1. Co2P (Fm-3m): GGA-PBEsol (remark: doubtful) formation energy from the elements -0.6 eV per atom; vs experiment: Co2P (Pnma): formation enthalpy = -45 kcal/mol, or -0.65 eV/atom (298 K)
2. Zr-Al compound Zr3Al (Pm-3m): r2SCAN meta-GGA formation energy from the elements -0.3 eV per atom
3. Y-Cd-Hg compound Y4Cd3Hg (Im-3m): GGA-PBEsol formation energy from the elements -0.4 eV per atom
4. zinc-blende InP, -1.2% [110] uniaxial strain: GGA-PBE cell volume per atom 26 Å^3/atom; vs experiment: unstrained InP (F-43m): volume = 25.41 Å³/atom (diffraction)
5. Rb (Im-3m), at 1.5 GPa: GGA-PBEsol electronic DOS in a window of about ±0.2 eV centered on the Fermi energy 0.888 states/eV per atom, ⟨vF⟩ 6.599 10⁵ m/s, direction-averaged ωp 4.064 eV, (ρλ)_avg over directions 20.34 10⁻¹⁶ Ω m²; vs experiment: Rb (Im-3m) at ambient pressure: plasma energy = 3.65 eV (from optical plasma edge, core polarisation neglected)
6. hafnium tantalum carbide (HfTaC) (R3m): PET-OMAD-S (machine-learned potential) B0 167 GPa
7. yttrium boride (YB6) (Pm-3m), P = 10 GPa: DFT-LDA calculated band gap Eg 0.0 eV
8. NiTiGe half-Heusler, P = 3 GPa: PET-OMat-S (machine-learned potential) orientation-averaged phonon thermal conductivity at 300 K 21.36 W/m·K, orientation-averaged phonon thermal conductivity at 300 K for isotopically pure material 23.53 W/m·K